Task: estimate the optB88-vdW result for GaAl2N3 [Cmc21, No. 36].
Answer: theoretical largest spacing between adjacent energy levels near the Fermi level 3.476 eV and theoretical gap between the highest occupied and lowest unoccupied levels 3.476 eV
In experiments on GaAl2N3 (alloy, P63mc), the band gap is 4.87 eV (film, optical transmittance and reflectance).

Task: estimate the PBE+D3(BJ) result for tin-site indium in 2H-SnS2 [P-3m1, No. 164] (1 of 9 replaced) (remark: doubtful).
Answer: theoretical largest spacing between adjacent energy levels near the Fermi level 1.054 eV
Measurements on SnS2 (P-3m1) find a band gap of 2.1 eV (n-type).

Q: What does r²SCAN0 give for Ga3SbAs2 [P3m1, No. 156]?
A: The theoretical largest spacing between adjacent energy levels near the Fermi level is 1.056 eV and the theoretical gap between the highest occupied and lowest unoccupied levels is 1.056 eV.

Task: estimate the HSE06@PBE result for a neutral selenium vacancy (site 3 of 3) in Al2Se3 [Cc, No. 9] (calculated in a cell of 30 atoms).
Answer: theoretical largest spacing between adjacent energy levels near the Fermi level 2.938 eV and theoretical gap between the highest occupied and lowest unoccupied levels 2.938 eV
As measured, undoped Al2Se3 (α, monoclinic, Cc) has a band gap of 3.1 eV.